First-principles data

According to PBEsol, ordered Sn₀.₃₇₅Si₀.₁₂₅Ge₀.₅ in Cm has a volume per atom of 26.8 Å^3/atom. At the AM05 level, WPt₂Ni in I4/mmm shows a volume per atom of 13.7 Å^3/atom. At the r2SCAN+rVV10 level, CaZnP in C2/m (+3% uniaxial strain along [010]) shows a volume per atom of 21.1 Å^3/atom. According to PET-MAD-S 1.6 (machine-learned potential), Sr2CdBi2 in Cmc21 has a volume per atom of 35.6 Å^3/atom. According to r²SCAN, Mg₄AuTl in I422 has a volume per atom of 22.2 Å^3/atom. According to LDA, W₂Ru₃Pt₃ in P-6m2 has a volume per atom of 14.2 Å^3/atom. According to PBEsol, PrScSi in I4/mmm has a volume per atom of 23.0 Å^3/atom. At the r2SCAN+SOC level, Mg₂HgZn₂Te₅ in R3m (at 1 GPa) shows a volume per atom of 31.2 Å^3/atom. At the LDA level, Ga₃AlPAs₃ in Pmm2 (+0.5% biaxial strain in the (001) plane) shows a volume per atom of 21.9 Å^3/atom. According to HSE06, MgZn₂In₂Se₆ in P1 (-1% biaxial strain in the (100) plane) has a volume per atom of 26.5 Å^3/atom. At the LDA level, K₂CaCdBi₂ in P-4m2 shows a volume per atom of 33.5 Å^3/atom. When unstrained AgInO2 (R-3m) is measured, the volume is 14.63 Å³/atom (diffraction). At the HSE06 level, 3R-AgInO₂ (-3% uniaxial strain along [11-20]) shows a volume per atom of 14.6 Å^3/atom. According to PBEsol, SrLi₂GeS₂Se₂ in C2 (-2% biaxial strain in the (001) plane) has a volume per atom of 21.4 Å^3/atom. According to PBEsol, AlBiSbInO6 in R3 (at 2 GPa) has a volume per atom of 12.5 Å^3/atom. According to HSE06, LaRu2In2C in P4/mmm has a volume per atom of 18.2 Å^3/atom. According to PET-OMat-S+D3(BJ) (machine-learned potential), Ca₂Y₂AgAuTe₆ in Amm2 (+1% biaxial strain in the (001) plane) has a volume per atom of 28.3 Å^3/atom. According to SevenNet-l3i5 (machine-learned potential), Rh2Ni4In2BC in I4/mmm has a volume per atom of 12.7 Å^3/atom. At the PBEsol level, ordered InP₀.₄As₀.₆ in Cm shows a volume per atom of 27.0 Å^3/atom. When unstrained Mn3Si (Fm-3m) is measured, the volume is 11.71 Å³/atom (diffraction). At the r²SCAN level, Heusler-type Mn₃Si (-1.2% uniaxial strain along [001]) (remark: doubtful) shows a volume per atom of 10.8 Å^3/atom. At the PBEsol level, TeSe₂ in Fdd2 shows a volume per atom of 26.8 Å^3/atom. At the B3PW91 level, ordered CdS₀.₅Te₀.₅ in Pmn2₁ (at 1.5 GPa) shows a volume per atom of 29.3 Å^3/atom. At the r2SCAN+SOC level, Rb2Sb2STe2Se in P1 shows a volume per atom of 39.7 Å^3/atom. At the r²SCAN level, Ba₂Ag₂Bi₂Se₅S in Pm shows a volume per atom of 28.8 Å^3/atom. According to HSE06, Mg3Hf3NiPd5 in Cmm2 (at 4 GPa) has a volume per atom of 16.6 Å^3/atom. According to LDA, MgScZr₂ in P4mm has a volume per atom of 21.8 Å^3/atom. According to LDA, Ca₃LaFe₄C₄ in I4mm has a volume per atom of 15.5 Å^3/atom. When PtBa (P63/mmc) is measured, the volume is 30.01 Å³/atom (293 K, diffraction). According to r²SCAN, PtBa in P63/mmc has a volume per atom of 30.4 Å^3/atom. When Ni2CuSn (Fm-3m) is measured, the volume is 13.05 Å³/atom (diffraction). According to r2SCAN+rVV10, Ni₂CuSn in I-4m2 has a volume per atom of 12.8 Å^3/atom. According to OFR2, WSi in Amm2 has a volume per atom of 14.8 Å^3/atom. At the PET-OMat-S (machine-learned potential) level, Rh₁₀SnPb in C2/m (-2% uniaxial strain along [100]) shows a volume per atom of 15.2 Å^3/atom. Measurements on unstrained ZnO (P63mc) find a volume of 11.90 Å³/atom (298 K, diffraction). At the PET-OMAD-S (machine-learned potential) level, ZnO in F-43m (+2.4% uniaxial strain along [001]) shows a volume per atom of 11.8 Å^3/atom. At the r²SCAN level, MgCd₂HgTe₄ in Pm shows a volume per atom of 34.9 Å^3/atom.